## MgIn (C2/m)
DFT (r2SCAN) results
atomic volume: 23.1 Å3/atom
experiment: MgIn (P4/mmm): volume = 23.03 Å³/atom (diffraction)

## carbon disulfide (No. 64), pressure: 1 GPa
rVV10 results
remark: doubtful
conduction-band effective mass: 0.75 m₀